First-principles data

NbSi2O6 (space group P-31m) was studied in MACE-MPA-0 (machine-learned potential) (remark: without LO-TO splitting), where its top optical phonon equals 748 cm-1.
Pb3Nb2TiO9 (space group P-3m1) was studied in MACE-MPA-0 (machine-learned potential) (remark: without LO-TO splitting), where its top optical phonon equals 571 cm-1.
Within PBEsol, Y2Pt6B (space group Fm-3m) (remark: without LO-TO splitting) is found to have a top optical phonon of 534 cm-1.
Ba3GaAlSn2 (space group Imm2) was studied in PBEsol (remark: without LO-TO splitting), where its top optical phonon equals 323 cm-1.
Ti3AuIn2 (space group P4/mmm) was studied in MACE-MPA-0 (machine-learned potential) (remark: without LO-TO splitting), where its top optical phonon equals 205 cm-1.
Within BEEF-vdW, InGa3AsBi3 (space group Amm2) (remark: without LO-TO splitting) is found to have a top optical phonon of 190 cm-1.
Y2PdSi (space group P2_1/m) was studied in MACE-MPA-0 (machine-learned potential) (remark: without LO-TO splitting), where its top optical phonon equals 238 cm-1.
Ni3Li (space group Pmm2) was studied in LDA (remark: without LO-TO splitting), where its top optical phonon equals 500 cm-1.
Ti8NiZn3 (space group P4/mmm) was studied in PBEsol (remark: without LO-TO splitting), where its top optical phonon equals 306 cm-1.
Within PBEsol, Mg4CdSnS6 (space group P2/m) (remark: without LO-TO splitting) is found to have a top optical phonon of 354 cm-1.
Within PBEsol, PtCoAl (space group C2/m) (remark: without LO-TO splitting) is found to have a top optical phonon of 323 cm-1.
LaPt4CuGa2 (space group C2/m) was studied in SevenNet-l3i5 (machine-learned potential) (remark: without LO-TO splitting), where its top optical phonon equals 182 cm-1.
Within MACE-MPA-0 (machine-learned potential), Ti2RuFeO6 (space group Cm) (remark: doubtful: it relaxed to a cell whose proportions differ from the given one's by over 8%; without LO-TO splitting) is found to have a top optical phonon of 819 cm-1.
Al4GeO4 (space group Cmc2_1) was studied in SevenNet-l3i5 (machine-learned potential) (remark: without LO-TO splitting), where its top optical phonon equals 792 cm-1.
Within PBEsol, In7Pb5 (space group Pmm2) (remark: without LO-TO splitting) is found to have a top optical phonon of 96 cm-1.
Within HSE06, Mn4C (space group Pm-3m) (remark: doubtful; without LO-TO splitting) is found to have a top optical phonon of 540 cm-1.
Within PET-OMAD-S (machine-learned potential), Be2Zn5S7 (space group R3m) (remark: without LO-TO splitting) is found to have a top optical phonon of 607 cm-1.
Within MACE-MPA-0+D3(BJ) (machine-learned potential), Ca2Ti2SnO8 (space group C2/m) (remark: without LO-TO splitting) is found to have a top optical phonon of 652 cm-1.
Within HSE06, Y3Tl (space group Pm-3m) (+1.5% biaxial strain in the (111) plane) (remark: without LO-TO splitting) is found to have a top optical phonon of 166 cm-1.
Th2ZrO6 (space group P-3m1) was studied in PBEsol (remark: without LO-TO splitting), where its top optical phonon equals 593 cm-1.
Sr2PbSb2 (space group Cmc21) was studied in MACE-MPA-0 (machine-learned potential) (remark: without LO-TO splitting), where its top optical phonon equals 127 cm-1.
RbNaSc2S4 (space group P-6m2) was studied in PET-MAD-S 1.6+D3(BJ) (machine-learned potential) (remark: without LO-TO splitting), where its top optical phonon equals 381 cm-1.
Fe3Co3Ni2 (space group Immm) was studied in r2SCAN (remark: without LO-TO splitting), where its top optical phonon equals 316 cm-1.
Within r2SCAN, YAuZn2Ge (space group I4mm) (remark: without LO-TO splitting) is found to have a top optical phonon of 225 cm-1.
Pb4Hf3RuO12 (space group P4/mmm) was studied in SevenNet-0 (machine-learned potential) (remark: without LO-TO splitting), where its top optical phonon equals 725 cm-1.
Within SevenNet-0 (machine-learned potential), Mn2IrN (space group P-6m2) (remark: without LO-TO splitting) is found to have a top optical phonon of 543 cm-1.
Within PBEsol, B3AlN4 (space group Amm2) (remark: without LO-TO splitting) is found to have a top optical phonon of 1070 cm-1.
Within rev-vdW-DF2, ordered GaSe0.5S0.5 (space group R3m) (remark: without LO-TO splitting) is found to have a top optical phonon of 326 cm-1. Experimentally, GaSe0.5S0.5 (alloy, layered hexagonal, P63/mmc) has a highest zone-centre phonon of 340 cm⁻¹ (Raman spectroscopy).
Within r2SCAN, ScInGe (space group Cmcm) (remark: without LO-TO splitting) is found to have a top optical phonon of 225 cm-1.
Within PBEsol, Cu2InSn (space group Amm2) (remark: without LO-TO splitting) is found to have a top optical phonon of 203 cm-1.
Within PET-OMat-S (machine-learned potential), FeNi5 (space group P4/mmm) (remark: without LO-TO splitting) is found to have a top optical phonon of 287 cm-1.
Within MACE-MPA-0 (machine-learned potential), MnRu2Li (space group Fm-3m) (remark: not the ground state; without LO-TO splitting) is found to have a top optical phonon of 497 cm-1.